Calculations on Ba2Eu3Ge7 (P-62m) with PBE+U yield an average volume per atom of 28.5 A^3/atom.
Calculations on β-lithium aluminide (No. 227) (+2% uniaxial strain along [001]) with PBE yield an average volume per atom of 16.1 A^3/atom.
Calculations on beta-pyrochlore CsOs2O6 (at 9 GPa) with PBEsol yield an average volume per atom of 13.7 A^3/atom.
Calculations on copper gold chloride (Cu2AuCl3) (No. 164) with PBEsol yield an average volume per atom of 17.0 A^3/atom.
With LDA, we obtain for ordered Cd0.5Zn0.5S0.75Se0.25 (No. 156) (remark: doubtful: it includes the strain energy of another functional's geometry) a formation energy from the elements of -0.70 eV per atom.
With PW91, we obtain for ZrSi2CGe2 (No. 156) an electronic density of states near the Fermi level (within about 0.2 eV) of 0.474 states/eV per atom.
With r2SCAN, we obtain for monoclinic gadolinium oxide (No. 12) (-3.6% biaxial strain in the (001) plane) a calculated energy band gap of 3.84 eV. In experiments on Gd2O3 (C2/m), the optical gap is 5.1 eV (roughly, at an unstated temperature, by electron energy-loss spectroscopy, on a thinned polycrystal).
With PET-OMat-S (machine-learned potential), we obtain for iridium palladium nickel silicide (IrPdNi2Si4) (No. 6) (-1% biaxial strain in the (010) plane) an average volume per atom of 13.5 A^3/atom.